Computed values

[PET-OMAD-S (machine-learned potential)] GaAl4P4Bi [R3m]: formation enthalpy = -0.34 eV per atom
[LDA (VWN)] Pb3ZnTe4 [P-43m]: computed energy gap = 0.00 eV
[DFT-PBEsol] Ca2Co3Ag [R-3m, no. 166]: atomic volume = 16.3 Å3/atom
[MACE-MPA-0 (machine-learned potential)] P2Ir2O7 [Fd-3m, no. 227]: bulk modulus K = 193 GPa
[DFT-PBEsol] Cu8Ge [I4/mmm, no. 139], -0.5% biaxial strain in the (001) plane: near-Fermi-level density of states (DOS, window half-width ≈ 0.2 eV) = 0.285 states/eV per atom, strain-induced change in total energy = 0.324 meV per atom, average of the two in-plane principal stresses (tension taken as positive) = -0.828 GPa
[DFT-PBEsol] Ba2IrPtIn4 [Amm2], +1% uniaxial strain along [010] (remark: doubtful): near-Fermi-level density of states (DOS, window half-width ≈ 0.2 eV) = 0.380 states/eV per atom
[DFT (r2SCAN)] TaZnGa2 [P4/mmm] (remark: doubtful): mean Fermi speed = 6.378 10⁵ m/s
[rSCAN] LaZn2GeC [Cmcm, no. 63], +1.6% biaxial strain in the (001) plane: computed energy gap = 0.00 eV
[HSE12s] Gd2Au2In [P4/mbm, no. 127]: near-Fermi-level density of states (DOS, window half-width ≈ 0.2 eV) = 0.434 states/eV per atom, maximum spin magnetic moment on a single atom = 7.206 μ_B
[DFT-PBEsol] LaMnTiSn2 [I-4m2, no. 119] (remark: doubtful): atomic volume = 22.7 Å3/atom
[GLLB-SC] Br3F [Cmc2_1, no. 36], at 6 GPa: average electron effective mass = 0.47 m_0
[DFT (LDA)] HfSSe [P2, no. 3]: formation enthalpy = -1.09 eV per atom
[HSE06+D3] SiCl3 [R-3, no. 148]: elastic stiffness constant C33 = 12.41 GPa, elastic stiffness constant C44 = 1.10 GPa, Poisson's ratio (Hill) = 0.286
[DFT (r2SCAN)] LaTlS2 [R-3m, no. 166]: formation enthalpy = -1.76 eV per atom
[r2SCAN+D3(BJ)] SOI2 [P2_1/m, no. 11]: atomic volume = 30.6 Å3/atom
[DFT-PBEsol] Li2Ba2PBi [P-6m2]: Debye temperature ΘD from the average sound velocity = 238.1 K
[DFT (LDA)] Zr2NbPtS8 [Imm2, no. 44]: near-Fermi-level density of states (DOS, window half-width ≈ 0.4 eV) = 0.435 states/eV per atom
[GW (G0W0@r2SCAN)] MgCdZn4O6 [P3]: computed energy gap = 2.52 eV
[MS1] TaFeNi2 [P4/mmm, no. 123]: net spin moment = 0.23 μ_B/atom
[SevenNet-l3i5 (machine-learned potential)] Ba2CaRu3O9 [R-3m]: formation enthalpy = -1.71 eV per atom
[DFT-PBEsol] PuPd [Pnma, no. 62] (remark: doubtful): formation enthalpy = -0.50 eV per atom
[DFT (r2SCAN)] MgLaCu2 [Fm-3m, no. 225]: formation enthalpy = -0.11 eV per atom
[mBJ] Ta2O5 [Pbam, no. 55], +1% uniaxial strain along [100]: average electron effective mass = 0.83 m_0
[N12] SrCo2GeP [Cm, no. 8] (remark: doubtful: it includes the strain energy of another functional's geometry): formation enthalpy = -0.68 eV per atom
[PET-OMat-S (machine-learned potential)] BeGa2SiN4 [I-42m, no. 121]: atomic volume = 10.1 Å3/atom
[hybrid DFT (HSE06)] rutile SnO2 [P4_2/mnm, no. 136], -2.25% biaxial strain in the (100) plane: average electron effective mass = 0.24 m_0 [measured: unstrained SnO2 (P42/mnm): electron mass = 0.3 m_e (density-of-states)]
[TM] L12 FePd3 [Pm-3m]: near-Fermi-level density of states (DOS, window half-width ≈ 0.2 eV) = 0.786 states/eV per atom, mean Fermi speed = 3.279 10⁵ m/s, DOS spin polarization near EF = -48.89 %, maximum spin magnetic moment on a single atom = 3.308 μ_B [measured: ordered moment = 2.73 μB (ordered AuCu3 type, for Fe)]
[DFT-PBEsol] cubic CdS [F-43m, no. 216]: atomic volume = 24.8 Å3/atom [measured: volume = 24.81 Å³/atom (diffraction)]
[r2SCAN+D3(BJ)] C6H10N2O4 [Ibam], at 4.5 GPa (remark: without LO-TO splitting): highest optical phonon frequency at Γ = 3259 cm⁻¹
[DFT-PBEsol] Ag2SiS3 [P21/c], +1% uniaxial strain along [010]: directionally averaged hole effective mass (harmonic mean) = 1.730 m_0, strain-induced change in total energy = 0.272 meV per atom, uniaxial normal stress (compression negative) = 0.414 GPa
[GFN1-xTB (tight binding)] Al5InNP3As2 [Pm, no. 6]: lowest optical-branch frequency at the BZ center (negative for an imaginary mode) = 14.05 cm⁻¹
[r2SCAN+rVV10] TaZrSTe3 [P3m1]: atomic volume = 26.7 Å3/atom